Simulation summary

| Crystal | Symmetry | System | Functional | Remark | Result | observed |
|---|---|---|---|---|---|---|
| CdTeMoO₆ | - | 2D form, in-plane uniaxial ε = -3%, ⊥ shortest lattice translation | PBE0@PBE | - | ionization energy 9.27 eV | - |
| MgZn₂O₃ | Cm | - | rigid-ion Morse (force field) | - | energy relative to the Imm2 order 0.564 meV/atom | - |
| Ge₂Si | Imm2 | external pressure of 4 GPa | GW (G0W0 from PBEsol) | - | theoretical band gap 0.88 eV | - |
| TiOCl | Pmmn | (001)-plane biaxial strain: -3% | r2SCAN | - | density of states within about 0.2 eV of the Fermi level 0.519 states/eV per atom | - |
| Be2Ta3 | P4/mbm | - | PBE | - | density of states within about 0.2 eV of the Fermi level 0.769 states/eV per atom | - |
| LiSbSe₂ | I4₁/amd | (100)-plane biaxial strain: -0.75% | PBEsol | - | volume 22.1 Å³/atom | - |
| Pt₂Ge | Pnma | - | revPBE | - | theoretical band gap 0.00 eV | - |
| SnO | Cmc2₁ | - | LDA | doubtful: it relaxed to a cell whose proportions differ from the given one's by over 8% | volume 16.2 Å³/atom | volume = 19.88 Å³/atom (diffraction) |
| Sn₄C₃Ge | P3m1 | - | r2SCAN+rVV10 | - | density of states within about 0.2 eV of the Fermi level 0.222 states/eV per atom | - |
| MnC₂O₆ | P2₁/c | +2.4% biaxial strain in (001), no Poisson relaxation | r2SCAN+D3(BJ) | - | net magnetic moment 0.33 μB/atom | - |
| ordered Cd₀.₅Zn₀.₅O | P3m1 | (0001)-plane biaxial strain: +1% | HSE06 | - | theoretical band gap 1.49 eV | - |
| NaCl-type GaP | - | - | PET-OMat-S (machine-learned potential) | - | volume 17.2 Å³/atom | GaP (F-43m): volume = 20.24 Å³/atom (diffraction) |
| PbSnSeTe | P4/mmm | - | PET-OMat-S (machine-learned potential) | - | volume 31.8 Å³/atom | - |
| TaSiC2 | P63mc | - | rSCAN | doubtful: it includes the strain energy of another functional's geometry | formation energy -0.11 eV/atom | - |
| Cu | Fm3̄m | - | PBEsol | - | volume 11.4 Å³/atom | volume = 11.81 Å³/atom (diffraction) |
| LaMnSi₂ | Cmcm | (100)-plane biaxial strain: -2% | PBEsol | - | density of states within about 0.2 eV of the Fermi level 0.465 states/eV per atom; spin polarisation near the Fermi level -24.01 %; largest spin moment on one atom 1.783 μB; energy relative to the unstrained cell 9.342 meV/atom; mean in-plane stress, positive in tension -4.169 GPa | LaMnSi2 (Cmcm): ordered moment = 2.07 μB (for Mn, give or take 0.19, at 2 K, by neutron diffraction, on a powder) |